DFT results

Calculations on Heusler HfPd2Al [Fm-3m] with LDA yield an average volume per atom of 15.6 Å³/atom. With PBE, we obtain for α-Ga₂O₃ [R-3c] (at 6 gigapascals) an average volume per atom of 10.0 Å³/atom. As measured, Ga2O3 (C2/m) at ambient pressure has a volume of 10.44 Å³/atom (273 K, diffraction).